First-principles data

We ran hybrid DFT (HSE06) on YNiCuZn (R3m) and found that its N(E) within ~0.2 eV of E_F is 0.449 states/eV per atom and its ⟨v_F⟩ is 6.713 10⁵ m/s.

When AuO₂F₆ (P-1) (at 1 gigapascals) is calculated with SCAN+rVV10, the largest on-site spin moment is 0.445 Bohr magnetons.

We ran DFT (r2SCAN) on W₈Hg (I4/mmm) (under uniaxial strain of +1.2% in the [001] direction) (remark: without LO-TO splitting) and found that its maximum zone-center phonon frequency (no LO-TO splitting) is 213 cm-1.

We ran DFT (PBEsol) on HfAl₂Si (I-4m2) and found that its phonon-limited in-plane resistivity ρ_ab at 300 K is 16.55 micro-ohm cm, its phonon-limited resistivity along the c axis at 300 K is 23.76 micro-ohm cm, its electron-phonon coupling constant λ is 0.213 and its electron mean free path at 300 K is 14.05 nm.

When TiRhCu (I4mm) is calculated with DFT-LDA (remark: doubtful: it includes the strain energy of another functional's geometry), the E_f is -0.5 eV/atom.

When InGa₃Al₂Sb₆ (Cm) is calculated with MACE-MPA-0 (machine-learned potential), the longitudinal wave velocity of the polycrystalline aggregate is 4.013 km/s, the transverse elastic wave velocity in the polycrystal is 2.186 km/s and the Debye temperature from elastic constants is 231.5 K.

We ran DFT (PBEsol) on ScZrCo₄ (F-43m) and found that its N(E) within ~0.2 eV of E_F is 1.063 states/eV per atom, its Hill-averaged shear modulus G_H is 88.99 GPa, its Hill-averaged Young's modulus is 231.7 GPa, its single-crystal elastic constant C11 is 285.9 GPa, its single-crystal elastic constant C12 is 149.7 GPa and its single-crystal elastic constant C44 is 106.4 GPa.

We ran N12 on PdAu₃ (I4/mmm) and found that its in-plane ρλ product is 9.681 10⁻¹⁶ Ω m² and its ρλ product along [001] is 10.40 10⁻¹⁶ Ω m².

When CaIn₂P₂ (R-3m) (at the lattice parameters of SrIn₂P₂) is calculated with r²SCANh, the calculated minimum direct energy gap is 1.015 eV.

We ran hybrid DFT (HSE06) on Mg3MoO6 (R3) (remark: doubtful: it includes the strain energy of another functional's geometry) and found that its E_f is -2.4 eV/atom.

In experiments on ZnSe (F-43m), the static permittivity is 9.12 (300 K). We ran r²SCAN+D4 on wurtzite zinc selenide and found that its static relative permittivity is 9.

When InGa3Te2Se2 (R3m) (-0.5% biaxial strain in the (0001) plane) is calculated with PET-OMat-S+D3(BJ) (machine-learned potential), the mean atomic volume is 28 Å3/atom.

We ran rSCAN on Zr2BiAsSe2 (Cm) (remark: doubtful: it includes the strain energy of another functional's geometry) and found that its ΔH_mix relative to ZrAsSe (Immm) and ZrBiSe (Immm) is -15.95 meV per atom.

When InGa4P3As2 (R3m) is calculated with DFT-LDA, the m_h* (harmonic average over directions) is 0.130 m_0.

We ran PET-MAD-S 1.6 (machine-learned potential) on LuZrPSe (R3m) (remark: without LO-TO splitting) and found that its maximum zone-center phonon frequency (no LO-TO splitting) is 354 cm-1.

We ran B1WC on Cs₂AuCl (R-3m) and found that its calculated minimum direct energy gap is 4.025 eV.

We ran AFQMC on CsIBr₂ (cesium dibromoiodide) (R-3m) and found that its energy of cohesion is 2.358 eV/atom.

When Na₃LiSr₂O₄ (Cm) (biaxially strained by -2% in the (100) plane) is calculated with optB88-vdW, the calculated band gap is 2.9 eV.

We ran r²SCAN+SOC on Mg₂Cd₃Se₅ (R-3m) and found that its calculated band gap is 0.5 eV.

When Hf₂TiS₂Se₄ (P3m1) (biaxially strained by -1.5% in the (0001) plane) is calculated with r²SCAN+D3(BJ) (remark: without LO-TO splitting), the maximum zone-center phonon frequency (no LO-TO splitting) is 337 cm-1.

We ran PET-OMat-S (machine-learned potential) on LaY2Si6 (R-3m) and found that its E_f is -0.6 eV/atom.

We ran DD-RSH-CAM+SOC on LaNaOSe (P4/nmm) and found that its calculated band gap is 4.2 eV.

We ran DFT (PBEsol) on Y₂BiSbSe₆ (Pm) and found that its E_f is -1.1 eV/atom.

When ZrTiV2S8 (C2/m) is calculated with rVV10, the calculated band gap is 0.0 eV.